Simulation summary

With PBE+D3, we obtain for c-boron phosphide (pressurized to 10 GPa) an average volume per atom of 11.2 Å3/atom. As measured, BP (F-43m) at ambient pressure has a volume of 11.68 Å³/atom (diffraction).
Calculations on rutile stannic oxide (space group P4$_2$/mnm) (-4.5% (001) biaxial strain) with DFT-PBEsol (remark: without LO-TO splitting) yield a highest optical phonon frequency at Γ of 809 1/cm. In the lab, unstrained SnO2 (rutile (cassiterite), P42/mnm) shows a highest zone-centre phonon of 773 cm⁻¹ (Raman).
With DFT (LDA), we obtain for ordered Sc$_{0.5}$Al$_{0.5}$N (space group P4/mmm) (uniaxial strain ε = +1.2% along [110]) an electron effective mass of 0.19 m_e.
With PW91+SOC, we obtain for antifluorite Mg2Sn (space group Fm-3m) (+2% biaxial strain in the (001) plane, other dimensions held) a density of states within about 0.2 eV of the Fermi energy of 0.102 states/eV per atom.
Calculations on LiH (space group Fm-3m) with DFT (LDA) yield a calculated lowest direct bandgap of 2.539 eV.
With HSE06@PBE, we obtain for calcite (calcium carbonate) a calculated VBM–CBM gap of 7.21 eV.
Calculations on germanium-I (pressurized to 0.5 GPa) with DFT-PBE (remark: doubtful: so small a gap may close between the k-points) yield a calculated VBM–CBM gap of 0.04 eV.
With PW91, we obtain for lithium antimonide (Li$_3$Sb) (space group Fm$\bar{3}$m) (uniaxial strain ε = +0.8% along [110]) a calculated VBM–CBM gap of 0.71 eV. Experimentally, unstrained Li3Sb (β, Fm-3m) has a band gap of 1.25 eV.
Calculations on zinc-blende AlP (space group F-43m) (-4.5% biaxial strain in the (001) plane) with DFT-PBE yield an E(ε) − E(0) of 36.66 meV/atom and a direction-averaged in-plane stress σ$_{ip}$ (positive for tension) of -6.564 GPa.
With DFT-PBEsol, we obtain for hexagonal WC (space group P-6m2) (+2.4% uniaxial strain along [0001]) a density of states within about 0.2 eV of the Fermi energy of 0.134 states/eV per atom, a Drude plasma energy ħω_p averaged over directions of 3.119 eV, an ab-plane unscreened plasma frequency of 2.870 eV, a Drude ħω_p (c-axis component) of 3.565 eV, a product of resistivity and electron mean free path, averaged over directions of 28.45 10⁻¹⁶ Ω m² and a ρ$_{0λ}$ within the basal plane of 31.50 10⁻¹⁶ Ω m².
Calculations on AlBN2 (space group P3m1) (+2.4% biaxial strain in the (10-10) plane) with DFT-HSE06 yield a calculated VBM–CBM gap of 5.13 eV.
With DFT-PBE, we obtain for strontium disilicide (SrSi$_2$) (space group P$\bar{3}$m1) a calculated VBM–CBM gap of 0.00 eV. In the lab, SrSi2 (SrSi2 type, P4332) shows a band gap of 0.04 eV (thermal gap from carrier density at 180-300 K, Hall carrier density).
With optB88-vdW, we obtain for WHfC$_2$ (space group P$\bar{6}$m2) an average volume per atom of 13.3 Å3/atom.
Calculations on face-centered cubic elemental silver with DFT-PBE yield a density of states within about 0.2 eV of the Fermi energy of 0.271 states/eV per atom and an average electron speed at the Fermi level of 14.12 10⁵ m/s.
Calculations on Ga3Ni2 (space group P-3m1) with PET-OMAD-S (machine-learned potential) (remark: without LO-TO splitting) yield a highest optical phonon frequency at Γ of 269 1/cm.
Calculations on B2 osmium monosilicide with DFT-PBEsol yield a Drude plasma energy ħω_p averaged over directions of 6.232 eV and a product of resistivity and electron mean free path, averaged over directions of 15.29 10⁻¹⁶ Ω m².